* P₂Zn in Pna2₁, orthorhombic: r2SCAN energy at which optical absorption first reaches 10 per micrometre 2.602 eV, 589 nm reflectivity 31.67 %, index of refraction at 589 nm 3.573, 589 nm extinction coefficient 0.047, index of refraction at 193 nm 1.969, 193 nm extinction coefficient 2.676; vs measured: P2Zn (P41212): refractive index 3.28 (single crystal, at 632.8 nm, in the basal plane, 293 K)
* AgInSn in F4̄3m, cubic: PBEsol D(E) averaged from about 0.2 eV below to about 0.2 eV above E_F 0.393 states/eV per atom, average band velocity magnitude at E_F 11.72 10⁵ m/s, polycrystalline shear modulus in the Voigt-Reuss-Hill approximation 13.82 GPa, Young's modulus (Voigt–Reuss–Hill average) 38.70 GPa, elastic tensor component C11 81.13 GPa, elastic tensor component C12 55.83 GPa
* pyrite-type Se₂Zn in Pa3̄, cubic: PBEsol (remark: doubtful) ε_s 24.2
* VIr2Zn in P4/mmm, (110) surface, 7.9 Å film: PBEsol D(E) averaged from about 0.2 eV below to about 0.2 eV above E_F 0.749 states/eV per atom
* AsNi₅(110) surface in C2/m, monoclinic, 12.2-Å-thick slab: r2SCAN D(E) averaged from about 0.2 eV below to about 0.2 eV above E_F 1.336 states/eV per atom
* BaMgAgGa in R3m, (11-20) surface, 4.7 Å film: PBEsol D(E) averaged from about 0.2 eV below to about 0.2 eV above E_F 0.773 states/eV per atom
* KICl2 in P63/mmc, (11-20) surface, 5.0 Å film: HSE06 electron affinity 3.34 eV
* Zr5Sb3Se in P63/mcm, neutral Sb vacancy, 36-atom cell, from the pure elements: HSE06 (remark: doubtful: it includes the strain energy of another functional's geometry) formation energy E_f 3.23 eV
* Mg2La3Ag in P4/mmm: r²SCAN+SOC D(E) averaged from about 0.2 eV below to about 0.2 eV above E_F 0.962 states/eV per atom
* Ga₈Mg₂Ni in Cmmm, orthorhombic, Pb_Ga center (site 2 of 3), 1 out of 24: PET-OMAD-S (machine-learned potential) substitution energy 0.68 eV
* CFeLaN(100) surface in P4/nmm, tetragonal, 5.4-Å-thick slab: r²SCAN+rVV10 net magnetic moment μ 0.57 μB per atom
* As₂Zn(001) surface in P4₃2₁2, tetragonal, 14.5-Å-thick slab: r2SCAN surface formation energy 0.44 J/m2
* Al₂In₃P₅ in Cm, monoclinic, neutral V_Al center (site 1 of 2), 30-atom supercell, referenced to the pure elements: LDA (remark: doubtful: it includes the strain energy of another functional's geometry) formation energy E_f 4.24 eV
* S₅Sc₆Se(010) surface in C2/m, monoclinic, 5.5-Å-thick slab: HSE06 D(E) averaged from about 0.2 eV below to about 0.2 eV above E_F 0.484 states/eV per atom
* BaNiGa2 in Cmcm: r²SCAN+rVV10 (remark: doubtful: it includes the strain energy of another functional's geometry) formation energy from the elements -0.48 eV per atom
* As₂CsK₂Rb₃ in P3m1, trigonal, Sr_Cs center, 1 out of 4: r2SCAN substitution energy -0.21 eV